Compound, Symmetry, System, Functional, Remark, Result, expt.
HfAuGa, F-43m, -, MS2, -, formation enthalpy -0.54 eV atom⁻¹, -
InGaTe2, "P3m1, no. 156", +1.2% equibiaxial strain in (0001), HSE06+D3(BJ), -, average volume per atom 31.6 Å^3/atom, -
CdGa4Bi4Te, R3m, -, PBEsol, -, lowest zone-centre optic mode frequency (negative when imaginary) 21.14 cm-1, -
KCsAl2Si2, "P4mm, no. 99", -, r2SCAN+rVV10, -, D(E) averaged from about 0.2 eV below to about 0.2 eV above EF 0.104 states/eV per atom, -
Lu6As2PSb3, "C2/m, no. 12", -, r2SCAN, -, formation enthalpy -1.45 eV atom⁻¹, -
Mg2Si2PSbAs2, "C2, no. 5", -3% equibiaxial strain in (001), r2SCAN, -, "strain energy 15.66 meV/atom; average in-plane normal stress (+ tensile, − compressive) -3.501 GPa", -
Cd3SnSe4, "I-42m, no. 121", under uniaxial strain of +1% in the [100] direction, r2SCAN, -, strain energy 0.160 meV/atom; uniaxial stress σ (positive in tension) 0.168 GPa, -
SrPb2SnO, "P4/mmm, no. 123", at the lattice parameters of Ba2SrSnO, PBEsol, doubtful, D(E) averaged from about 0.2 eV below to about 0.2 eV above EF 0.274 states/eV per atom, -
LaTaO4, "I4_1/a, no. 88", at p = 1.5 GPa, PBEsol, -, static k value 18.1, "LaTaO4 (monoclinic P21/c) at ambient pressure: static permittivity = 21.2 (ceramic, 300 K, infrared reflectivity fit)"
Co2RuSn, "Fm-3m, no. 225", -, rMS-RPBEl, -, magnetization M 1.12 μB per atom, -
Ba2Ag6SnPb, "Amm2, no. 38", -, SevenNet-0 (machine-learned potential), -, Debye temperature from elastic constants 135.8 K, -
TiCuB, "P-3m1, no. 164", -, HSE06, -, computed band gap 0.00 eV, -
TaNb2W2Mo, "Cmmm, no. 65", -, HSE06, -, computed band gap 0.00 eV, -
ScS, "P-6m2, no. 187", at the lattice parameters of ScSe, PBEsol, doubtful, basal-plane ρe-ph at room temperature 75.21 micro-ohm cm; e-ph resistivity at room temperature (I ∥ c) 115.1 micro-ohm cm; λ 0.845; electronic mean free path at room temperature 1.395 nm, "unstrained ScS (Fm-3m): resistivity = 20 μΩ cm (300 K); unstrained ScS (rocksalt, Fm-3m): electron–phonon coupling constant = 0.61 (ceramic, by McMillan's formula, specific heat with McMillan formula)"
LaNiGa, C2/m, -, r2SCAN+rVV10, -, D(E) averaged from about 0.2 eV below to about 0.2 eV above EF 0.657 states/eV per atom, -
BeCd3Te3S, "Cm, no. 8", -, PBEsol, -, formation enthalpy -0.44 eV atom⁻¹, -